Simulation summary

Formula	Symmetry	Case	experimental value	Theory	Remark	Result
InNi$_2$Zn	P6$_3$/mmc	-	-	HSE06	-	DOS near E$_F$ (about ±0.2 eV) 0.391 states/eV per atom
GaAlSrPo$_4$	I222	-	-	PBEsol	-	V/N 34.2 Å³ per atom
tetragonal TiPbO$_3$	P4mm	shear strain of +2.25% between the [001] and [100] directions	unstrained TiPbO3 (P4mm): electronic permittivity = 6.25; unstrained TiPbO3 (tetragonal, P4mm): refractive index = 2.75 (at 589 nm)	LDA	-	average electronic part of the relative permittivity 6.562; mean long-wavelength refractive index 2.562
BePbGe2P4	I-4	-	-	r2SCAN	-	formation energy from the elements 0.05 eV per atom
InGaN2	I-42d	+0.5% biaxial strain in the (001) plane	-	GFN1-xTB (tight binding)	-	V/N 14.9 Å³ per atom
ordered Ta$_{0.5}$Nb$_{2.5}$Co	I4/mmm	-	-	PBEsol	-	DOS near E$_F$ (about ±0.2 eV) 1.111 states/eV per atom; Voigt–Reuss–Hill shear modulus 44.98 GPa; isotropic Young's modulus in the Voigt–Reuss–Hill (VRH) scheme 125.7 GPa; elastic stiffness constant C$_{11}$ 278.7 GPa; elastic stiffness constant C$_{12}$ 196.9 GPa; elastic stiffness constant C$_{13}$ 148.1 GPa
AgCa	Cmcm	-	-	PBEsol	-	lowest optical-branch frequency at the BZ center (negative for an imaginary mode) 77.47 1/cm; dimensionless electron–phonon coupling λ$_{el}$-ph 0.232; conduction-electron mean free path at 300 K 15.00 nm
MoSi2-type PdTi$_2$	I4/mmm	uniaxial [100] strain of -0.75%	-	EAM (force field)	-	lowest optical-branch frequency at the BZ center (negative for an imaginary mode) 182.9 1/cm
ordered CdBe$_2$S$_{1.5}$Se$_{1.5}$	P3m1	-	-	PET-MAD-S 1.6 (machine-learned potential)	-	Voigt–Reuss–Hill shear modulus 36.13 GPa; isotropic Young's modulus in the Voigt–Reuss–Hill (VRH) scheme 92.39 GPa; elastic stiffness constant C$_{11}$ 112.3 GPa; elastic stiffness constant C$_{12}$ 44.14 GPa; elastic stiffness constant C$_{13}$ 37.97 GPa; elastic stiffness constant C$_{33}$ 169.3 GPa
SnS$_3$	P4/mmm	-	-	PBEsol	-	calculated band gap 0.00 eV
Ga$_8$In$_3$Cd	P$\bar{4}$m2	-	-	PET-OMat-S (machine-learned potential)	-	frequency of the highest optical mode at Γ in the computed cell 202.7 1/cm
CuAuCa	Imm2	-	-	r2SCAN	-	V/N 20.2 Å³ per atom
ZnFe$_2$Ti$_3$	P4/mmm	pressure: 5 GPa	-	SevenNet-l3i5 (machine-learned potential)	without LO-TO splitting	highest phonon wavenumber at q = 0 (without LO–TO splitting) 304 1/cm
In$_2$BNP$_2$	Cm	-	-	HSE06	-	formation energy from the elements -0.10 eV per atom
BiHf$_2$N	P6$_3$/mmc	-	-	PET-OMat-S (machine-learned potential)	doubtful: it relaxed to a cell whose proportions differ from the given one's by over 8%	B$_0$ 135 GPa
Rh$_2$Pt	P$\bar{3}$m1	using the PtPd$_2$ cell parameters	-	HISS+SOC	-	calculated band gap 0.00 eV
D022 Al$_3$Ta	I4/mmm	-	volume = 15.75 Å³/atom (293 K, diffraction)	PET-OMAD-S (machine-learned potential)	-	V/N 15.6 Å³ per atom
CuS	Pmmn	-	-	LAK	-	DOS near E$_F$ (about ±0.2 eV) 0.921 states/eV per atom; average Fermi velocity 3.422 10⁵ m/s
Sn$_2$VTiO$_8$	Immm	-	-	mBEEF	-	net magnetization 0.08 μB per atom
ordered In$_{0.5}$Al$_{0.5}$Te	Cm	-	-	LDA	without LO-TO splitting	highest phonon wavenumber at q = 0 (without LO–TO splitting) 347 1/cm
ordered Mg$_{0.4}$Cd$_{0.6}$S$_{0.4}$Se$_{0.6}$	R3m	using the Mg$_2$Zn$_3$S$_2$Se$_3$ cell parameters	-	r2SCAN	without LO-TO splitting	highest phonon wavenumber at q = 0 (without LO–TO splitting) 432 1/cm
ordered Sn$_{0.25}$Ge$_{0.125}$Si$_{0.625}$	Cmm2	-	-	HSE06	doubtful: it includes the strain energy of another functional's geometry	formation energy from the elements 0.12 eV per atom
TiNbTaN$_3$	Amm2	using the TaNbVN$_3$ cell parameters	-	HSE06	-	DOS near E$_F$ (about ±0.2 eV) 0.351 states/eV per atom
SnZrHfSe$_6$	P312	(0001) plane strained biaxially by -1.5%	-	HSE06+D3(BJ)	-	V/N 23.8 Å³ per atom